Computed values

With DFT-HSE06, we obtain for ZnHfO3 [R3c] a K0 of 181 GPa.
With DFT-PBEsol, we obtain for CdTiWO6 [P312] a minimum optical phonon frequency ω_min at the Γ point (imaginary modes negative) of -97.37 cm-1, a one-third of the trace of the high-frequency dielectric tensor of 5.803, a zero-frequency electronic refractive index (directional average) of 2.409 and a Δn (ne − no) of -0.399.
Calculations on Si2SeS3 [P-3m1] with DFT (LDA) yield a conduction-band effective mass of 0.36 mₑ.
With DFT-PBEsol, we obtain for inverse Heusler Mn2RuSn [F-43m] (-0.5% biaxial strain in the (111) plane) (remark: doubtful) a cell volume per atom of 13.9 Å3/atom.
Calculations on ZrNbRuC [P63mc] with DFT-PBEsol yield a cell volume per atom of 14.3 Å3/atom.
Calculations on InGa5ScSb7 [R3m] with PET-OMat-S+D3(BJ) (machine-learned potential) yield a cell volume per atom of 30.5 Å3/atom.
Calculations on Al3PAsSb [C222] with DFT-PBEsol yield a minimum optical phonon frequency ω_min at the Γ point (imaginary modes negative) of 70.33 cm-1.
With DFT-HSE06, we obtain for ZrTiPd [P4/nmm] (+1.6% biaxial strain in the (001) plane) an electronic DOS in a window of about ±0.2 eV centered on the Fermi energy of 0.525 states/eV per atom, an energy relative to the unstrained structure of 3.986 meV/atom and a mean in-plane normal stress in the tension-positive convention of 2.284 GPa.
With DFT-PBEsol, we obtain for ordered Cs0.5Rb0.5HTe [Pm] a minimum optical phonon frequency ω_min at the Γ point (imaginary modes negative) of 15.58 cm-1, a one-third of the trace of the high-frequency dielectric tensor of 3.573 and a zero-frequency electronic refractive index (directional average) of 1.890.
With DFT-r2SCAN, we obtain for Sc2Ir [I4/mmm] an electronic DOS in a window of about ±0.2 eV centered on the Fermi energy of 0.792 states/eV per atom, a mean Fermi speed of 3.467 10⁵ m/s, a free-carrier plasma energy averaged over all directions of 3.970 eV, an intraband plasma energy for polarisation parallel to the basal plane of 2.983 eV, a ħω_p,c of 5.430 eV and a directionally averaged resistivity–mean free path product of 13.33 10⁻¹⁶ Ω m².
Calculations on VAu [P4/nmm] with DFT-PBEsol (remark: without LO-TO splitting) yield a top zone-centre optical mode of 223 cm-1.
With LDA (VWN), we obtain for YAuNi [Imma] (on the lattice of YPtNi) an electronic DOS in a window of about ±0.2 eV centered on the Fermi energy of 0.616 states/eV per atom.
Calculations on LuHfNbO6 [P-31c] with SevenNet-0 (machine-learned potential) yield a C44 of 76.77 GPa, a Voigt-Reuss-Hill Poisson ratio ν_VRH of 0.303, a longitudinal wave velocity of the polycrystalline aggregate of 5.544 km s⁻¹, a vt (polycrystal) of 2.948 km s⁻¹ and a θD from the mean sound velocity of 417.3 K.
Calculations on MnFeInGa [Pmmm] (-3% biaxial strain in the (010) plane) with optB88-vdW yield a theoretical band gap of 0.00 eV.
Calculations on TiTaMo4 [Cmmm] with DFT-r2SCAN yield a bulk resistivity at room temperature of 6.2 micro-ohm cm.
With HISS, we obtain for YGaH6 [R-3m] (-1% biaxial strain in the (0001) plane) (remark: without LO-TO splitting) a top zone-centre optical mode of 1752 cm-1.
Calculations on WO3 [Pbcn] with DFT-PBEsol yield a minimum optical phonon frequency ω_min at the Γ point (imaginary modes negative) of 26.55 cm-1.
With DFT (LDA), we obtain for CuAgZnTiS4 [I-4] (remark: doubtful: it includes the strain energy of another functional's geometry) a formation energy of -0.77 eV atom⁻¹.
Calculations on Sn3S2Se2Te2 [P3m1] with BEEF-vdW yield a formation energy of -0.23 eV atom⁻¹.
Calculations on PdGaSn [F-43m] with r2SCAN+D3(BJ)-ATM yield a cell volume per atom of 19.7 Å3/atom.
Measurements on unstrained CaMoO4 (I41/a) find a highest zone-centre phonon of 877 cm⁻¹ (Raman spectroscopy). With MACE-MPA-0 (machine-learned potential), we obtain for scheelite-type CaMoO4 [I41/a] (-0.5% biaxial strain in the (110) plane) (remark: without LO-TO splitting) a top zone-centre optical mode of 836 cm-1.
Calculations on kawazulite (Bi2Te2Se) with HSE06+D3(BJ) yield a cell volume per atom of 30.6 Å3/atom.
With M08-HX, we obtain for ordered CuIn0.5Ga0.5S2 [I-42m] a theoretical band gap of 4.10 eV.
Calculations on PtNi5 [P-6m2] with DFT-HSE06 (remark: doubtful: the cell isn't fully relaxed) yield a total magnetic moment per atom of 0.89 Bohr magnetons per atom.
With DFT-HSE06, we obtain for Y2ZnGa [P4/mmm] an electronic DOS in a window of about ±0.2 eV centered on the Fermi energy of 0.495 states/eV per atom and a mean Fermi speed of 4.380 10⁵ m/s.
With DFT-r2SCAN, we obtain for ordered MgSe0.5Te0.5 [P4/mmm] (remark: without LO-TO splitting) a top zone-centre optical mode of 242 cm-1.
With DFT (LDA), we obtain for Nb3V3Al2 [I4mm] an electronic DOS in a window of about ±0.4 eV centered on the Fermi energy of 0.785 states/eV per atom and an enthalpy of mixing ΔH_mix from the P4/mmm end members V3Al and Nb3Al of 58.21 meV/atom.
Calculations on alpha-VIr [Cmmm] (-1.5% uniaxial strain along [100]) with DFT-PBEsol yield a minimum optical phonon frequency ω_min at the Γ point (imaginary modes negative) of 121.9 cm-1.
With DFT-HSE06, we obtain for ordered Cs0.5Rb0.5HI2 [I422] (remark: doubtful) a hole effective mass mh* harmonically averaged over directions of 0.952 mₑ.
Calculations on HfZrSnN [P-6m2] with r2SCAN-L yield a formation energy of -1.11 eV atom⁻¹.
With DFT-PBEsol, we obtain for AgCuHgSnTe4 [I-4] (at 4 GPa) (remark: without LO-TO splitting) a top zone-centre optical mode of 207 cm-1.
Calculations on Al2SbAs [P4/mmm] (+1.2% uniaxial strain along [110]) with DFT-HSE06 yield an electronic DOS in a window of about ±0.2 eV centered on the Fermi energy of 0.383 states/eV per atom, a mean Fermi speed of 7.583 10⁵ m/s, an energy relative to the unstrained structure of 1.542 meV/atom and a σ (uniaxial, tension positive) of 1.711 GPa.